Nb10MnRe in I4/mmm
functional: GGA-PBEsol
lowest zone-center optical phonon frequency (negative if imaginary): 75.11 cm-1

F6InNaSn in P312, No. 149
functional: HISS
lowest zone-center optical phonon frequency (negative if imaginary): 47.99 cm-1

AgF2 in P21/c, No. 14, +0.5% biaxial strain in the (001) plane
functional: PET-OMat-S (machine-learned potential)
lowest zone-center optical phonon frequency (negative if imaginary): 57.36 cm-1

Sn7Sb in I-42m, on the lattice of Sn7Ge
functional: r²SCAN
lowest zone-center optical phonon frequency (negative if imaginary): 37.37 cm-1

Cl4KRbRuSe2 in I-4m2, No. 119
functional: GGA-PBEsol
remark: doubtful: two programs disagree under PBEsol
lowest zone-center optical phonon frequency (negative if imaginary): -76.83 cm-1

GePRb in R3m, No. 160
functional: GGA-PBEsol
lowest zone-center optical phonon frequency (negative if imaginary): 73.16 cm-1
direction-averaged lattice contribution to the thermal conductivity at 300 K: 3.923 W/m·K
lattice thermal conductivity perpendicular to the c axis at 300 K: 4.665 W/m·K
c-axis lattice thermal conductivity at 300 K: 2.439 W/m·K
average lattice thermal conductivity of the isotopically pure crystal at 300 K: 4.073 W/m·K

Pd2Ta in I4/mmm, No. 139
functional: HSE
lowest zone-center optical phonon frequency (negative if imaginary): 127.4 cm-1

HfV5 in Cmmm
functional: GGA-PBEsol
lowest zone-center optical phonon frequency (negative if imaginary): 49.24 cm-1

ZrPt8 in I4/mmm
functional: GGA-PBEsol
lowest zone-center optical phonon frequency (negative if imaginary): 94.71 cm-1

LaYGa2Al2 in P-3m1
functional: PET-OMat-S (machine-learned potential)
lowest zone-center optical phonon frequency (negative if imaginary): 29.68 cm-1

2H-S2W, +2.25% uniaxial strain along [11-20]
functional: r²SCAN+D3(BJ)
lowest zone-center optical phonon frequency (negative if imaginary): 25.17 cm-1
direction-averaged lattice contribution to the thermal conductivity at 300 K: 124.7 W/m·K
lattice thermal conductivity perpendicular to the c axis at 300 K: 185.2 W/m·K
average lattice thermal conductivity of the isotopically pure crystal at 300 K: 168.9 W/m·K
expt.: unstrained S2W (P63/mmc): thermal conductivity = 53 W/(m K) (bilayer), thermal conductivity = 124 W/(m K) (in the basal plane, 295 K)

KNaRbSb in P63mc, No. 186
functional: HSE
lowest zone-center optical phonon frequency (negative if imaginary): 37.34 cm-1